Simulation summary

- Al3Co5 [#65]: DFT (r2SCAN) largest site-resolved magnetic moment 2.22 μ_B, magnetisation μ0M 0.76 T, magnitude of the spin polarisation P at the Fermi energy 83 %, energy advantage of parallel spin alignment over the best alternative arrangement 58 meV per magnetic atom
- Co9Ge4H2 [Fmm2]: DFT (r2SCAN) largest site-resolved magnetic moment 1.34 μ_B, magnetisation μ0M 0.00 T, magnitude of the spin polarisation P at the Fermi energy 0.00 %, energy advantage of parallel spin alignment over the best alternative arrangement -4 meV per magnetic atom
- NiO18V11 [#1]: DFT (r2SCAN) (remark: the magnetic order is undecided) largest site-resolved magnetic moment 1.51 μ_B, magnetisation μ0M 0.74 T, magnitude of the spin polarisation P at the Fermi energy 100 %, energy advantage of parallel spin alignment over the best alternative arrangement -18 meV per magnetic atom
- Ge6LaMn6 [#65]: DFT (r2SCAN) largest site-resolved magnetic moment 3.54 μ_B, magnetisation μ0M 0.00 T, magnitude of the spin polarisation P at the Fermi energy 0.00 %, energy advantage of parallel spin alignment over the best alternative arrangement -20 meV per magnetic atom
- Li4NiO7Si2 [#9]: r2SCAN+U (remark: the magnetic order is undecided) largest site-resolved magnetic moment 1.67 μ_B, magnetisation μ0M 0.00 T, energy advantage of parallel spin alignment over the best alternative arrangement 0.0 meV per magnetic atom
- La6O12Tc [#148]: DFT (r2SCAN) (remark: the magnetic order is undecided) largest site-resolved magnetic moment 0.56 μ_B, magnetisation μ0M 0.04 T, energy advantage of parallel spin alignment over the best alternative arrangement 0.0 meV per magnetic atom
- Bi6FeNb3O18 [#1]: DFT (r2SCAN) largest site-resolved magnetic moment 3.75 μ_B, magnetisation μ0M 0.00 T, energy advantage of parallel spin alignment over the best alternative arrangement -6 meV per magnetic atom
- Sc5Ru [C2/m]: DFT (r2SCAN) largest site-resolved magnetic moment 0.60 μ_B, magnetisation μ0M 0.00 T, magnitude of the spin polarisation P at the Fermi energy 0.00 %, energy advantage of parallel spin alignment over the best alternative arrangement -18 meV per magnetic atom
- Fe4CoSn [P4/mmm]: DFT (r2SCAN) largest site-resolved magnetic moment 2.93 μ_B, magnetisation μ0M 0.00 T, magnitude of the spin polarisation P at the Fermi energy 0.00 %, energy advantage of parallel spin alignment over the best alternative arrangement -6 meV per magnetic atom
- FeO6V2 [#2]: r2SCAN+U largest site-resolved magnetic moment 3.44 μ_B, magnetisation μ0M 0.00 T, energy advantage of parallel spin alignment over the best alternative arrangement -4 meV per magnetic atom
- Mn2As [P4/nmm]: DFT (r2SCAN) (remark: the magnetic order is undecided) largest site-resolved magnetic moment 3.99 μ_B, magnetisation μ0M 0.00 T, magnitude of the spin polarisation P at the Fermi energy 0.00 %, energy advantage of parallel spin alignment over the best alternative arrangement -121 meV per magnetic atom [lab value: ordered moment = 3.5 μB (tetragonal, for Mn, 290 K, Mn II site)]
- Fe2O5Sr3 [#71]: hybrid DFT (HSE06) largest site-resolved magnetic moment 3.40 μ_B, magnetisation μ0M 0.00 T, energy advantage of parallel spin alignment over the best alternative arrangement -106 meV per magnetic atom [lab value: ordered moment = 2.76 μB (for Fe, 1.4 K, neutron powder diffraction)]
- N2Y3 [#166]: r2SCAN+rVV10 (remark: the magnetic order is undecided) largest site-resolved magnetic moment 0.10 μ_B, magnetisation μ0M 0.02 T, energy advantage of parallel spin alignment over the best alternative arrangement 2 meV per magnetic atom
- C2FeHo [#38]: DFT (PBEsol) (remark: 4f moments left out) largest site-resolved magnetic moment 0.74 μ_B, magnetisation μ0M 0.21 T, magnitude of the spin polarisation P at the Fermi energy 25 %, energy advantage of parallel spin alignment over the best alternative arrangement 13 meV per magnetic atom
- O4V2Zr [#65]: r2SCAN+U largest site-resolved magnetic moment 2.19 μ_B, magnetisation μ0M 0.00 T, energy advantage of parallel spin alignment over the best alternative arrangement -182 meV per magnetic atom
- Sr2MnSbO6 [I4/m]: DFT (r2SCAN) largest site-resolved magnetic moment 3.25 μ_B, magnetisation μ0M 0.37 T, energy advantage of parallel spin alignment over the best alternative arrangement 7 meV per magnetic atom
- MnNi5 [Cmmm]: DFT (r2SCAN) largest site-resolved magnetic moment 3.54 μ_B, magnetisation μ0M 1.24 T, energy advantage of parallel spin alignment over the best alternative arrangement 54 meV per magnetic atom
- CrO4Sb [#109]: DFT (r2SCAN) largest site-resolved magnetic moment 2.38 μ_B, magnetisation μ0M 0.00 T, energy advantage of parallel spin alignment over the best alternative arrangement -14 meV per magnetic atom
- Mn2O6Ti [#162]: DFT (r2SCAN) largest site-resolved magnetic moment 2.41 μ_B, magnetisation μ0M 0.00 T, energy advantage of parallel spin alignment over the best alternative arrangement -20 meV per magnetic atom
- GdBO3 [C2/c]: DFT (r2SCAN) (remark: the magnetic order is undecided) largest site-resolved magnetic moment 6.87 μ_B, magnetisation μ0M 0.00 T, energy advantage of parallel spin alignment over the best alternative arrangement -2 meV per magnetic atom [lab value: saturation moment per atom = 1.32 μB (powder, 2 K, magnetisation saturated in 9 T)]
- Fe14GaGe [#65]: DFT (r2SCAN) largest site-resolved magnetic moment 2.85 μ_B, magnetisation μ0M 2.21 T, magnitude of the spin polarisation P at the Fermi energy 32 %, energy advantage of parallel spin alignment over the best alternative arrangement 49 meV per magnetic atom
- Hg2La [#191]: DFT (r2SCAN) largest site-resolved magnetic moment 0.12 μ_B, magnetisation μ0M 0.03 T, magnitude of the spin polarisation P at the Fermi energy 24 %, energy advantage of parallel spin alignment over the best alternative arrangement 8 meV per magnetic atom
- Cu2Ti3O8 [C2/m]: r2SCAN+U largest site-resolved magnetic moment 0.71 μ_B, magnetisation μ0M 0.00 T, energy advantage of parallel spin alignment over the best alternative arrangement -5 meV per magnetic atom
- FeMnSn [#164]: DFT (r2SCAN) largest site-resolved magnetic moment 3.75 μ_B, magnetisation μ0M 0.00 T, magnitude of the spin polarisation P at the Fermi energy 0.00 %, energy advantage of parallel spin alignment over the best alternative arrangement -29 meV per magnetic atom
- AlGd3S7Zn [#173]: DFT (r2SCAN) (remark: the magnetic order is undecided) largest site-resolved magnetic moment 6.98 μ_B, magnetisation μ0M 0.00 T, energy advantage of parallel spin alignment over the best alternative arrangement -1 meV per magnetic atom
- Er3Fe5O12 garnet: DFT (r2SCAN) (remark: 4f moments left out) largest site-resolved magnetic moment 3.83 μ_B, magnetisation μ0M 0.25 T, energy advantage of parallel spin alignment over the best alternative arrangement -280 meV per magnetic atom [lab value: saturation magnetisation = 0.124 T (garnet, 295 K)]
- chiolite-type Cr3F14Na5: r2SCAN+U (remark: the magnetic order is undecided) largest site-resolved magnetic moment 2.40 μ_B, magnetisation μ0M 0.00 T, energy advantage of parallel spin alignment over the best alternative arrangement -1 meV per magnetic atom [lab value: Cr3F14Na5 (chiolite type): saturation moment per atom = 0.135 μB]
- AgCrF4 [#14]: DFT (r2SCAN) largest site-resolved magnetic moment 2.36 μ_B, magnetisation μ0M 0.00 T, energy advantage of parallel spin alignment over the best alternative arrangement -11 meV per magnetic atom
- CoNiPt2 [P4/mmm]: DFT (r2SCAN) largest site-resolved magnetic moment 2.22 μ_B, magnetisation μ0M 0.83 T, magnitude of the spin polarisation P at the Fermi energy 59 %, energy advantage of parallel spin alignment over the best alternative arrangement 45 meV per magnetic atom
- CoScSi [#62]: r2SCAN+rVV10 largest site-resolved magnetic moment 0.57 μ_B, magnetisation μ0M 0.00 T, magnitude of the spin polarisation P at the Fermi energy 0.00 %, energy advantage of parallel spin alignment over the best alternative arrangement -6 meV per magnetic atom
- AgReF6 [P42/mcm]: DFT (r2SCAN) (remark: the magnetic order is undecided) largest site-resolved magnetic moment 0.91 μ_B, magnetisation μ0M 0.00 T, energy advantage of parallel spin alignment over the best alternative arrangement 0.0 meV per magnetic atom
- MnO6SrTe [#149]: r2SCAN+U largest site-resolved magnetic moment 2.62 μ_B, magnetisation μ0M 0.00 T, energy advantage of parallel spin alignment over the best alternative arrangement -1 meV per magnetic atom